DFT results

Ga4AlAs2Sb3 (space group Imm2) / LDA / ΔHf -0.22 eV per atom
AlPt (space group Pmma) / rev-vdW-DF2 (remark: doubtful: it includes the strain energy of another functional's geometry) / ΔHf -0.93 eV per atom [observed: AlPt (P213): formation enthalpy = -199.9 kJ/mol (quoted from the de Boer and Pretorius compilations)]
Na2RuCl6 (space group R-3) / rVV10 / ΔHf -1.30 eV per atom
Au2MgSiO4 (space group C2/m) / MACE-MPA-0+D3(BJ) (machine-learned potential) / ΔHf -1.82 eV per atom
TaNb (space group P21/m) / AM05 / ΔHf 0.00 eV per atom
Cd2Hg2ZnSe5 (space group R3m) / GGA-PBEsol / ΔHf -0.43 eV per atom
Ag2HgGaF6 (space group C2/m) / HSE (remark: doubtful: it relaxed to a cell whose proportions differ from the given one's by over 8%) / ΔHf -1.71 eV per atom
SrLaLiSSe2 (space group Cmcm) / r2SCAN+D3(BJ)-ATM / ΔHf -2.17 eV per atom
Ti2PtPd3 (space group Pmm2) / PET-OMAD-S (machine-learned potential) / ΔHf -0.72 eV per atom
TiTaRe2 (space group Pmmm) / r2SCAN+SOC / ΔHf -0.32 eV per atom
Cd4MgSe2Te3 (space group R3m) / vdW-DF / ΔHf -0.62 eV per atom
Sn3SeTe2 (space group P-3m1) / GGA-PBEsol / ΔHf -0.34 eV per atom
NaMgTeI (space group P3m1) / GGA-PBEsol / ΔHf -1.07 eV per atom
CaNiCuSi2 (space group I-4m2) / MS2 (remark: doubtful: it includes the strain energy of another functional's geometry) / ΔHf -0.37 eV per atom
NbNiSn (space group P6_3/mmc) / PET-OMat-S (machine-learned potential) / ΔHf -0.17 eV per atom
Ru4Cu3NiP4 (space group P-43m) / BEEF-vdW / ΔHf -0.30 eV per atom